DFT results

Task: estimate the hybrid DFT (HSE06) result for Hg2 Mn2 Se1 Te3 in Cm (at the lattice parameters of Zn$_2$Hg$_2$SeTe$_3$).
Answer: largest spin moment on one atom 4.484 μB

Q: What does LDA+U give for MnGeI4 in C2/m?
A: The largest spin moment on one atom is 4.541 μB.

Q: What does vdW-DF-C09 give for F6 Fe1 Ge2 in P-1 (-3% biaxial strain parallel to (001), zero out-of-plane strain)?
A: The largest spin moment on one atom is 3.641 μB.

Task: estimate the DFT (PBEsol) result for FeB-type MnB (↑↑↓↓).
Answer: largest spin moment on one atom 1.443 μB, energy relative to the parallel start 62.60 meV per Mn atom and density of states within about 0.4 eV of the Fermi level 0.699 states/eV per atom

Task: estimate the DFT (PBEsol) result for Ge1 Mn1 Sn1 in I4mm (moments alternating up-down-up-down).
Answer: largest spin moment on one atom 2.432 μB

Q: What does DFT (r2SCAN) give for Cr1 Na6 Ni5 O12 in P-1?
A: The largest spin moment on one atom is 2.500 μB.

Q: What does hybrid DFT (HSE06) give for MnTe2 in P63mc?
A: The largest spin moment on one atom is 3.983 μB.
In the lab, MnTe2 (pyrite, Pa-3) shows an ordered moment of 5 μB (for Mn).

Task: estimate the B1WC result for SrBiFeTiO6 in R3 (remark: not the ground state).
Answer: largest spin moment on one atom 4.125 μB

Q: What does MS-PBEl give for CrGeO3 in Pmma (spins alternating (100) planes)?
A: The largest spin moment on one atom is 3.598 μB.

Q: What does hybrid DFT (HSE06) give for CrSCl in Pmmn?
A: The largest spin moment on one atom is 2.830 μB.

Task: estimate the hybrid DFT (HSE06) result for In2 Mn1 O6 Sn1 in R3 (-1.5% equibiaxial strain in (10-10)).
Answer: largest spin moment on one atom 4.576 μB

Task: estimate the PBEsol+SOC result for C$_{12}$H$_{11}$Cl$_3$CoN$_6$ in P-1 (external pressure of 3 GPa).
Answer: largest spin moment on one atom 2.383 μB and largest orbital moment on one atom, in size 0.167 μB

Task: estimate the DFT (LDA) result for Cr1 Na1 S2 in P-3m1 (at the lattice parameters of NaCrSe$_2$).
Answer: largest spin moment on one atom 2.748 μB, magnetocrystalline anisotropy (positive for an easy axis) 0.016 meV/atom, magnetocrystalline anisotropy per volume (positive for an easy axis) 0.128 MJ/m³ and orbital moment of the most magnetic element -0.032 μB
In experiments on unstrained Cr1 Na1 S2 (O3-type layered, rhombohedral, R-3m), the ordered moment is 3 μB (for Cr, quoted experimental value).

Q: What does LDA+U give for Cr1 O4 Rb3 in I-42m?
A: The largest spin moment on one atom is 1.032 μB.

Q: What does DFT (LDA) give for Cd1 Co1 Se2 in P-4m2 (remark: not the ground state)?
A: The largest spin moment on one atom is 2.241 μB, the shear modulus (Hill average) is 13.54 GPa, the Young's modulus (Hill average) is 34.83 GPa, the elastic constant C11 is 62.97 GPa, the elastic constant C12 is 19.85 GPa and the elastic constant C13 is 18.31 GPa.

Task: estimate the DFT (PBEsol) result for Ni$_2$SiO$_4$ spinel (+1% equibiaxial strain in (001)).
Answer: largest spin moment on one atom 1.554 μB, energy relative to the unstrained cell 1.962 meV/atom and mean in-plane stress, positive in tension 3.632 GPa
In experiments on unstrained Ni2SiO4 (Pnma), the ordered moment is 2.03 μB (for Ni, 2 K, neutron powder diffraction).

Q: What does DFT (r2SCAN) give for Ba1 Ca1 In1 O6 Ru1 in F-43m (at the lattice parameters of BaCaRuAlO$_6$)?
A: The largest spin moment on one atom is 1.682 μB.

Q: What does hybrid DFT (HSE06) give for In1 Se1 Sm1 Te1 in R3m?
A: The largest spin moment on one atom is 5.519 μB.

Q: What does DFT (r2SCAN) give for Mn1 S2 Zn1 in P3m1 (magnetic moments reversed on every other (10-11) plane)?
A: The largest spin moment on one atom is 4.300 μB and the energy relative to the ferromagnetic start is -125.8 meV per Mn atom.

Task: estimate the DFT (PBEsol) result for Fe1 In1 N1 V2 in P4/mmm (FM configuration).
Answer: largest spin moment on one atom 1.623 μB, density of states within about 0.4 eV of the Fermi level 0.978 states/eV per atom and spin polarisation near the Fermi level -16.22 %

Task: estimate the DFT (LDA) result for FeMn in Pm-3m (remark: doubtful: the result may owe much to the strain of another method's geometry).
Answer: largest spin moment on one atom 1.739 μB

Q: What does DFT (r2SCAN) give for Mn1 O4 Se1 in Cmcm (-1.5% equibiaxial strain in (001))?
A: The largest spin moment on one atom is 4.556 μB, the energy relative to the unstrained cell is 2.633 meV/atom and the mean in-plane stress, positive in tension is -1.932 GPa.
Measurements on unstrained Mn1 O4 Se1 (α, NiSO4 type, Cmcm) find an ordered moment of 4.76 μB (for Mn, 5 K, neutron diffraction).

Task: estimate the PBEsol+U result for La1 Ni2 S4 in I4$_1$/a (ferromagnetic).
Answer: largest spin moment on one atom 0.112 μB

Q: What does DFT (r2SCAN) give for K4 Ni1 O4 in C2/m?
A: The largest spin moment on one atom is 0.964 μB.